At the RPBE level, alpha-Bi2Mg3 shows a mean atomic volume of 29.5 A^3/atom. According to HSEsol, VInO4-III has a mean atomic volume of 13.2 A^3/atom. In the lab, it shows a volume of 13.53 Å³/atom (diffraction). At the MS2 level, perovskite MgKF3 (space group Pm-3m) shows a mean atomic volume of 12.6 A^3/atom. Experiment gives it a volume of 12.67 Å³/atom (diffraction). According to optB86b-vdW, hexagonal CuLa3GeSe7 (space group P6_3) has a mean atomic volume of 25.4 A^3/atom. As measured, it has a volume of 25.46 Å³/atom (diffraction). According to optB88-vdW, B1 MgS has a mean atomic volume of 17.8 A^3/atom. In the lab, MgS (Fm-3m) shows a volume of 17.61 Å³/atom (diffraction). According to DFT-PBE, orthorhombic Ir2S3 (iridium sulfide) (space group Pbcn) has a mean atomic volume of 16.0 A^3/atom. At the MS2 level, Y2Mo4O15 (space group P21/c) shows a mean atomic volume of 16.0 A^3/atom. As measured, Y2Mo4O15 (P21/c) has a volume of 15.79 Å³/atom (293 K, diffraction). At the PET-OMat (a learned potential that was trained on PBE), at its own relaxed structure and not DFT's level, cubic HfPtSn intermetallic (space group F-43m) shows a mean atomic volume of 21.6 A^3/atom. When it is measured, the volume is 20.94 Å³/atom (diffraction). According to PBE0, rock-salt BaSe has a mean atomic volume of 36.5 A^3/atom. In the lab, it shows a volume of 35.94 Å³/atom (diffraction). At the PBE0 level, rock-salt ScN (space group Fm-3m) shows a mean atomic volume of 11.3 A^3/atom. Experimentally, it has a volume of 10.94 Å³/atom (diffraction). At the SCAN level, apatite Ca5P3O12F shows a mean atomic volume of 12.3 A^3/atom. In experiments on Ca5P3O12F (P63/m), the volume is 12.51 Å³/atom (diffraction). At the r²SCAN+rVV10 level, δ-Er2S3 (space group P21/m) shows a mean atomic volume of 22.8 A^3/atom. When it is measured, the volume is 22.95 Å³/atom (diffraction). According to DFT-r2SCAN, HgIn2Te4 (space group I-42m) has a mean atomic volume of 36.0 A^3/atom. As measured, HgIn2Te4 (I-4) has a volume of 33.81 Å³/atom (diffraction). At the rev-vdW-DF2 level, hexagonal Sc2Al intermetallic (space group P6_3/mmc) shows a mean atomic volume of 20.9 A^3/atom. According to rev-vdW-DF2, A15 IrNb3 has a mean atomic volume of 17.0 A^3/atom. Experiment gives it a volume of 16.92 Å³/atom (diffraction). According to DFT-PBE, chalcostibite CuSbS2 (space group Pnma) has a mean atomic volume of 21.3 A^3/atom. Experiment gives CuSbS2 (Pnma) a volume of 20.70 Å³/atom (diffraction). At the r²SCANh level, NiCO3 (space group R-3c) shows a mean atomic volume of 8.9 A^3/atom. When NiCO3 (R-3c) is measured, the volume is 9.05 Å³/atom (diffraction). At the r²SCANh level, orthorhombic BaI2 (space group Pnma) shows a mean atomic volume of 43.1 A^3/atom. Experiment gives BaI2 (Pnma) a volume of 42.18 Å³/atom (diffraction). At the revTPSS level, LaPd2As2 (space group I4/mmm) shows a mean atomic volume of 19.1 A^3/atom. According to r²SCAN+D3, tetragonal ZrO2 has a mean atomic volume of 11.2 A^3/atom. Measurements on it find a volume of 11.13 Å³/atom (diffraction). According to optB88-vdW, rock-salt LaTe (space group Fm-3m) has a mean atomic volume of 34.0 A^3/atom. As measured, it has a volume of 33.11 Å³/atom (diffraction). According to vdW-DF-cx, ThSi2-type BaGe2 has a mean atomic volume of 27.2 A^3/atom. Measurements on it find a volume of 27.93 Å³/atom (diffraction). At the r²SCAN+rVV10 level, B2 AgSc (space group Pm-3m) shows a mean atomic volume of 19.7 A^3/atom. In experiments on AgSc (Pm-3m), the volume is 19.86 Å³/atom (diffraction). According to RPBE, Th3P4-type La3Te4 has a mean atomic volume of 33.6 A^3/atom. In the lab, La3Te4 (I-43d) shows a volume of 31.88 Å³/atom (diffraction).